Simulation summary

orthorhombic ZnDyCsTe3 in No. 63 by r2SCAN+D4 => lattice constant a 4.391 Å, lattice constant b 16.925 Å, lattice constant c 11.641 Å [lab value: a = 4.384, b = 16.709, c = 11.619 Å (153 K, diffraction, on the paper's own axes)]
tetragonal SCOC in No. 139 by PBEsol => lattice constant a 3.924 Å, lattice constant c 15.593 Å [lab value: a = 3.972, c = 15.613 Å (K2NiF4-type body-centred tetragonal, 300 K, neutron diffraction)]
orthorhombic MgTe2O5 in No. 60 by revPBE => lattice constant a 7.483 Å, lattice constant b 10.994 Å, lattice constant c 6.152 Å [lab value: a = 7.239, b = 10.658, c = 5.988 Å (295 K, diffraction, on the paper's own axes)]
orthorhombic Hg3Cs2S4 in No. 72 by MS2 => lattice constant a 6.294 Å, lattice constant b 11.760 Å, lattice constant c 14.543 Å [lab value: a = 6.278, b = 11.601, c = 14.431 Å (293 K, diffraction, on the paper's own axes)]